monoclinic Cu₃In₂AlO₆ (C2/m, No. 12), +4.5% strain along [001], no Poisson relaxation / GGA-PBE (remark: doubtful) / hole mass (harmonic mean over directions): 1.873 m_e / energy relative to the unstrained cell: 18.62 meV/atom
orthorhombic WMo₃S₈ (Pmm2, No. 25) / r2SCAN+rVV10 / hole mass (harmonic mean over directions): 0.728 m_e
VSnS₂Se₂, 2D form, uniaxially strained in-plane by -1.5%, normal to a shortest lattice vector / GGA-PBE / transverse strain in the plane: 0.434 %
monoclinic Ga₄ScAlN₆ (Cm, No. 8), -1.2% [001] uniaxial strain / r2SCAN meta-GGA (remark: doubtful) / hole mass (harmonic mean over directions): 0.780 m_e
In2NSb (P-4m2), at 3 GPa / GGA-PBE / calculated band gap: 0.00 eV
tetragonal MgSnO₂ (P4mm, No. 99), pressure: 2 GPa / PBEsol+U+D3(BJ) / lowest optical phonon at the zone centre (negative if imaginary): 206.2 cm⁻¹
trigonal LaYO₃ (P3m1, No. 156), (0001) biaxial strain, ε = +1% / GGA-PBEsol (remark: without LO-TO splitting) / highest zone-center phonon frequency: 492 cm⁻¹
cubic ReO3 (Pm-3m), started as Pm-3m / DFT-LDA / volume: 13.2 Å³ per atom [experiment: volume 13.02 Å³/atom (diffraction)]